Simulation summary

| Compound | Symmetry | Case | Method | Result | expt. |
|---|---|---|---|---|---|
| Ag2MgSnS4 | No. 82 | sulfur-site nitrogen | r²SCAN with HSE06 band edges | E_ZPL (electron capture, initial charge 0) 1.06 eV; reorganisation energy λ for electron capture by a centre of charge 0 0.21 eV; average vibrational quantum for electron capture by a centre of charge 0 39 meV; lower limit of the Huang-Rhys parameter for electron capture at q = 0 5.4; classical electron capture barrier for charge state 0 0.86 eV; emission peak energy for radiative electron capture in charge state 0 0.85 eV | - |
| ferroelectric LiTaO3 | R3c | interstitial Cl | r²SCAN with HSE06 band edges | (+/2+) level relative to the valence band maximum 2.10 eV; (+/2+) level's depth below the conduction band minimum 3.29 eV; (-/+) level relative to the valence band maximum 2.59 eV; (-/+) level's depth below the conduction band minimum 2.80 eV | - |
| (110)-oriented aluminium trichloride surface | No. 12 | top layer Cl, then Cl and Al, from the bulk band edges | HSE06 | IP 9.63 eV | - |
| monoclinic gallium sesquioxide | - | - | r2SCAN | calculated direct gap E_g^dir 3.05 eV | smallest direct gap = 4.9 eV (β, ARPES) |
| Sb8Te9 | R-3m | - | r²SCAN+rVV10 | average volume per atom 32.5 A^3/atom | volume = 31.85 Å³/atom (293 K, diffraction) |
| Pd(IO3)2 | Pbca | interstitial O | HSE06 | (0/+) level relative to the valence band maximum 0.50 eV; (0/+) level's depth below the conduction band minimum 2.35 eV; (2-/0) level relative to the valence band maximum 1.96 eV; (2-/0) level's depth below the conduction band minimum 0.89 eV | - |
| (100)-oriented Ca2MnGaO5 surface | No. 46 | top layer GaO, then O | r2SCAN | WF 3.77 eV | - |
| Cs2I4O11 | P21/c | Na on Cs's site, site 4e at 0.12 0.25 0.06, in equilibrium with the phases into which the crystal would decompose | r²SCAN with HSE06 band edges | defect formation energy with E_F halfway between the VBM and CBM 0.82 eV | - |
| LiNb6Cl19 | No. 51 | chlorine-site oxygen, 4j site at (0.05, 0.5, 0.34) | r²SCAN+rVV10 with HSE06 band edges | (0/+) level relative to the valence band maximum 0.27 eV; (0/+) level's depth below the conduction band minimum 1.42 eV; (-/0) level relative to the valence band maximum 1.12 eV; (-/0) level's depth below the conduction band minimum 0.56 eV | - |
| (010)-oriented Rb2AgAsS4 surface | No. 2 | top layer Rb, then S | r²SCAN+rVV10 | surface energy per unit area 0.25 J/m² | - |
| CaGe | Cmcm | neutral Ca vacancy, Ca-rich | r2SCAN | E_form 2.04 eV | - |
| Ca5Sn2As6 | No. 55 | calcium monovacancy, at (0.13, 0.57, 0), Wyckoff 4g, synthesis conditions most conducive to this defect | r²SCAN+rVV10 with HSE06 band edges | defect formation energy with E_F halfway between the VBM and CBM 0.98 eV | - |